{"compound": "PbPtBr6", "space_group": "P42/m", "method": "HSE06", "computed band gap [eV]": 2.33}
{"compound": "B2BeCaCo2", "space_group": "#65", "method": "r2SCAN", "formation energy [eV per atom]": -0.09}
{"compound": "Cl6NbTl2V", "space_group": "#164", "method": "r2SCAN+rVV10", "formation energy [eV per atom]": -1.41}
{"compound": "CsCu2I3", "space_group": "Cmcm", "method": "r2SCAN+rVV10", "volume [Å³ per atom]": 33.9, "lab value": "volume = 35.30 Å³/atom (diffraction)"}
{"compound": "pyrochlore Lu2Ge2O7", "space_group": "Fd-3m", "method": "r2SCAN", "magnetic moment [μB per atom]": 0.00}
{"compound": "CsH3Li2O3", "space_group": "#11", "method": "r2SCAN", "density [g/cm³]": 3.22, "energy above competing phases [meV/atom]": -22, "cohesive energy [eV/atom]": 3.74}
{"compound": "CoCsO2", "space_group": "#122", "method": "r2SCAN", "formation energy [eV per atom]": -1.42}
{"compound": "AgCuLi2O2", "space_group": "#69", "method": "r2SCAN", "formation energy [eV per atom]": -1.22}
{"compound": "CoMnO5P", "space_group": "#15", "method": "r2SCAN+rVV10", "volume [Å³ per atom]": 10.7}
{"compound": "CoO3Rb2", "space_group": "#63", "method": "r2SCAN+U", "volume [Å³ per atom]": 19.9}
{"compound": "CoCuF6Mn", "space_group": "#102", "method": "r2SCAN+U", "largest atomic moment [μB]": 4.16, "magnetisation [T]": 0.00, "lead of parallel spins over the best other order [meV per magnetic atom]": -40}
{"compound": "O2Re", "space_group": "#14", "method": "r2SCAN", "volume [Å³ per atom]": 10.5, "lab value": "O2Re (Pbcn): volume = 10.41 Å³/atom (diffraction)"}
{"compound": "As3P2Ta4Ti", "space_group": "#194", "method": "r2SCAN", "formation energy [eV per atom]": -0.85}
{"compound": "FeHfSb", "space_group": "#62", "method": "PBE", "volume [Å³ per atom]": 18.0}
{"compound": "Li2MgCo3O8", "space_group": "C2/m", "method": "r2SCAN+U", "volume [Å³ per atom]": 9.5}
{"compound": "AsF8Ta", "space_group": "#1", "method": "r2SCAN+D4", "volume [Å³ per atom]": 14.9}